Calculated properties

Compound  Space group  Case  Functional  Result  observed
CsC  P-62m  -  DD-PBE0  computed lowest direct bandgap 5.611 eV  -
In2AlGaSe4  P1  -  WC  computed lowest direct bandgap 0.784 eV  -
CdInAsS  R3m  -1.5% [0001] uniaxial strain  r2SCAN  computed lowest direct bandgap 0.596 eV  -
InAl3As3Sb  P3m1  -  B3LYP  computed lowest direct bandgap 1.461 eV  -
GeSi$_2$  P$\bar{3}$m1  under 1 GPa pressure  SCAN  computed lowest direct bandgap 1.576 eV  -
Hf$_2$TiSiO$_8$  I$\bar{4}$m2  under 9 GPa pressure  GLLB-SC  computed lowest direct bandgap 6.479 eV  -
Ga$_3$BP$_4$  R3m  -1% [0001] uniaxial strain  r2SCAN+D3(BJ)-ATM  computed lowest direct bandgap 0.982 eV  -
CaMg$_2$Al$_2$N$_4$  Cm  -  HSE06  computed lowest direct bandgap 3.518 eV  -
CdZn3SeTe3  Amm2  -0.5% biaxial strain in the (010) plane  HSE06  computed lowest direct bandgap 1.839 eV  -
Mg2GaPN4  Pmn21  -0.8% biaxial strain in the (001) plane  PBEsol  computed lowest direct bandgap 2.629 eV  -
NaAsTe$_2$  R$\bar{3}$m  -  optB88-vdW  computed lowest direct bandgap 1.159 eV  -
ZrF4  Fdd2  -  EV93  computed lowest direct bandgap 6.460 eV  -
ordered Si$_{0.5}$Ge$_{0.5}$  Fmmm  (001) in-plane biaxial strain of -1%  LMBJ  computed lowest direct bandgap 0.782 eV  -
BaLu$_2$O$_4$  Fd$\bar{3}$m  -  r2SCAN50  computed lowest direct bandgap 8.179 eV  -
InGa$_3$NP$_2$As  Pmm2  (001) in-plane biaxial strain of -3%  CAM-B3LYP  computed lowest direct bandgap 3.206 eV  -
CsRb$_2$Au$_3$Sb$_2$  R$\bar{3}$m  at the lattice parameters of CsRb$_2$Au$_3$As$_2$  evGW0@r2SCAN  computed lowest direct bandgap 1.630 eV  -
LaAs$_2$  P2$_1$/c  -  HSE06  computed lowest direct bandgap 1.190 eV  -
zinc-blende AlAs  F-43m  +1% biaxial strain in the (111) plane  WC  computed lowest direct bandgap 1.659 eV  unstrained AlAs (zincblende, F-43m): smallest direct gap 2.95 eV (300 K)
Cu$_2$Ga$_2$SeTe$_3$  C2  under biaxial strain of -3.6% in the (001) plane, other dimensions fixed  r2SCAN  computed lowest direct bandgap 0.948 eV  -
MgCd$_2$HgS$_4$  I$\bar{4}$2m  (001) in-plane biaxial strain of -1%  HSE06  computed lowest direct bandgap 2.194 eV  -
In4AlP4As  I-4m2  -  r2SCAN+rVV10  computed lowest direct bandgap 1.208 eV  -
HfSn2O6  R-3  at 2 GPa  DD-r2SCANH  computed lowest direct bandgap 5.291 eV  -
Li$_2$SrPbAs$_2$  P$\bar{3}$m1  -  HSE06  computed lowest direct bandgap 1.030 eV; median optical transition energy 2.883 eV  -
InN  -  +3% [1$\bar{1}$00] uniaxial strain  HLE16  computed lowest direct bandgap 0.509 eV  unstrained InN (P63mc): band gap 0.7 eV (300 K, direct)
RbCdClBr$_2$  P2$_1$/m  -  HISS  computed lowest direct bandgap 4.891 eV  -
ordered Mg$_{0.5}$Zn$_{0.5}$S  Pna2$_1$  (001) in-plane biaxial strain of +0.5%  HISS  computed lowest direct bandgap 4.526 eV  -
PbSiP2  I-42d  -  HSE06  computed lowest direct bandgap 0.804 eV  -
Hg2Cd2SeTe3  Fmm2  -  GW (G₀W₀@HSE06)  computed lowest direct bandgap 0.637 eV  -
Zn$_2$GeO$_4$  Imma  -  r2SCANh  computed lowest direct bandgap 2.801 eV  Zn2GeO4 (R-3): band gap 4.4 eV (powder, diffuse reflectance)
HfZrS$_3$Se  Pm  +1% [001] uniaxial strain  WC  computed lowest direct bandgap 0.828 eV  -
NaAg$_4$Cl$_5$  I4/mmm  -  LDA  computed lowest direct bandgap 2.088 eV  -
Ge6SSeTe4  No. 156  -  vdW-DF-cx  computed lowest direct bandgap 0.767 eV  -